Computed values

According to HSE06 hybrid DFT, monoclinic Rb<sub>2</sub>KTlCl<sub>4</sub> (P2/m, monoclinic) (on the lattice of Rb2KTlBr4) has a calculated direct gap E<sub>g</sub>,dir of 5.155 eV. According to DFT-LDA, YScGa2N4 (P4mm) (remark: doubtful) has a directionally averaged hole effective mass (harmonic mean) of 0.377 m₀. At the rVV10 level, rhombohedral KGaSSe (R3m, rhombohedral) shows a lowest zone-centre optic mode frequency (negative when imaginary) of 38.61 cm-1. According to HSE06 hybrid DFT, SrAl2O4 (C2) has a calculated band-gap energy of 5.89 eV. In experiments on SrAl2O4 (P21), the band gap is 6.5 eV. According to r²SCAN+SOC, trigonal MgCuInSn (P3m1, trigonal) has a formation enthalpy of -0.06 eV/atom. According to rigid-ion Morse (force field), tetragonal Zr<sub>2</sub>SiGeO<sub>8</sub> (I-4, tetragonal) has a volume of 10.2 Å3/atom. According to r2SCAN meta-GGA, Nb (Im-3m) (+2% biaxial strain in the (001) plane) has a DOS near E<sub>F</sub> (about ±0.2 eV) of 1.509 states/eV per atom, an average Fermi velocity of 5.516 10⁵ m/s, a direction-averaged Drude plasma frequency of 9.046 eV, a ħω_p,ab of 8.910 eV, an unscreened plasma frequency along c of 9.313 eV and a product of resistivity and electron mean free path, averaged over directions of 4.038 10⁻¹⁶ Ω m². Experimentally, unstrained Nb (Im-3m) has a plasma energy of 7.91 eV (from infrared Drude fit, optical), a plasma energy of 7.21 eV (from infrared Drude fit, optical) and a product of resistivity and mean free path of 3.7 10⁻¹⁶ Ω m² (the empirical constant of Goodman and Kuhn). According to PBEsol+SOC, monoclinic Hf<sub>2</sub>TaVS<sub>4</sub>Se<sub>4</sub> (C2/m, monoclinic) has a DOS near E<sub>F</sub> (about ±0.4 eV) of 0.410 states/eV per atom, a largest atomic spin magnetic moment of 1.588 μB and a largest magnitude of the atomic orbital moment μ<sub>L</sub> of 0.032 μB. According to DFT-LDA, hexagonal CrAl<sub>5</sub> (P6<sub>3</sub>22, hexagonal) has a calculated band-gap energy of 0.00 eV. At the GFN1-xTB (tight binding) level, monoclinic SiGe (P2<sub>1</sub>, monoclinic) (-3% uniaxial strain along [100], other dimensions held) shows a total energy per atom referenced to zero strain of 9.192 meV per atom and a σ (uniaxial, tension positive) of -4.740 GPa. According to DFT (PBEsol), rhombohedral MoTiCN (R3m, rhombohedral) (at 7.5 GPa) has a DOS near E<sub>F</sub> (about ±0.2 eV) of 0.382 states/eV per atom and an average Fermi velocity of 5.445 10⁵ m/s. At the DD-r²SCANH level, InAl3As2Sb2 (R3m) (+1.5% biaxial strain in the (0001) plane) shows a calculated band-gap energy of 1.19 eV.